DFT results

1. lead cadmium selenide (PbCdSe2) (R3m): revPBE cell volume per atom 36.0 A^3/atom
2. ordered Al0.25Sc0.75N (Pmmm): PBEsol cell volume per atom 10.6 A^3/atom
3. hafnium vanadium oxide (HfVO4) (Cmmm), +0.8% [100] uniaxial strain: PBEsol cell volume per atom 11.1 A^3/atom
4. SrCr2Al9 (P6/mmm): PBE cell volume per atom 18.4 A^3/atom
5. rutile GeO2 (P42/mnm), -0.75% uniaxial strain along [110]: rigid-ion Morse (force field) cell volume per atom 9.4 A^3/atom; vs expt.: unstrained GeO2 (P42/mnm): volume 9.20 Å³/atom (diffraction)
6. strontium titanium tin oxide (Sr2TiSnO6) (I4/m), biaxially strained by +2.4% in the (001) plane: MACE-MPA-0 (machine-learned potential) cell volume per atom 13.3 A^3/atom
7. Te (C2/m): LDA (remark: doubtful: it relaxed to a cell whose proportions differ from the given one's by over 8%) cell volume per atom 31.4 A^3/atom; vs expt.: Te (P3121): volume 33.99 Å³/atom (diffraction)
8. In2GeSiO7 (Cm): MACE-MPA-0 (machine-learned potential) cell volume per atom 12.9 A^3/atom
9. RuCo2PdSi8 (P4/mmm): RPBE cell volume per atom 14.6 A^3/atom
10. lutetium bismuth aluminum oxide (LuBiAl2O6) (P4/mmm): MACE-MPA-0 (machine-learned potential) cell volume per atom 10.4 A^3/atom
11. Co-Ni compound Co3Ni2 (C2/m): EAM (force field) cell volume per atom 11.1 A^3/atom
12. InAlN2 (P3m1), -1.5% uniaxial strain along [0001]: WC cell volume per atom 12.8 A^3/atom
13. Mg1 O3 Si1 (Cm), biaxially strained by -1.5% in the (100) plane: SevenNet-0 (machine-learned potential) (remark: doubtful: it relaxed to a cell whose proportions differ from the given one's by over 8%) cell volume per atom 10.5 A^3/atom; vs expt.: unstrained Mg1 O3 Si1 (Pbca): volume 10.42 Å³/atom (diffraction)
14. potassium sodium aluminum fluoride (K2NaAlF6) (Fm-3m), biaxially strained by +1% in the (111) plane: PBEsol cell volume per atom 13.6 A^3/atom; vs expt.: unstrained K2NaAlF6 (Fm-3m): volume 13.36 Å³/atom (diffraction)
15. GdBi2O4I (P4/mmm), at 6 GPa: PET-OMat-S (machine-learned potential) cell volume per atom 17.7 A^3/atom; vs expt.: GdBi2O4I (P4/mmm) at ambient pressure: volume 18.45 Å³/atom (diffraction)
16. yttrium scandium indium nitride (YSc2In2N5) (I4mm): LDA cell volume per atom 12.2 A^3/atom
17. tungsten germanide (WGe2) (I4/mmm): MACE-MPA-0 (machine-learned potential) cell volume per atom 15.5 A^3/atom
18. As4 Ga8 N1 P3 (R3m), biaxially strained by -0.75% in the (0001) plane: PBEsol cell volume per atom 19.9 A^3/atom
19. Ru6MoSi6 (P6/mmm): r2SCAN+rVV10 cell volume per atom 13.9 A^3/atom
20. rock-salt RbCl (Fm-3m), at 1.5 GPa: PBE cell volume per atom 34.7 A^3/atom; vs expt.: RbCl (Fm-3m) at ambient pressure: volume 35.60 Å³/atom (diffraction)
21. Co1 Ge3 Ni3 Si1 (Pm): PBEsol cell volume per atom 12.7 A^3/atom
22. Hf1 O6 Si1 Sn1 (P2), -1% [010] uniaxial strain: PET-OMAD-S (machine-learned potential) cell volume per atom 19.9 A^3/atom
23. TiNb (R-3m): PET-OMat-S (machine-learned potential) cell volume per atom 18.1 A^3/atom
24. moissanite-6H (SiC), P63mc configuration 2 prior to optimization: PBEsol cell volume per atom 10.4 A^3/atom; vs expt.: volume 10.36 Å³/atom (6-layer polytype, diffraction)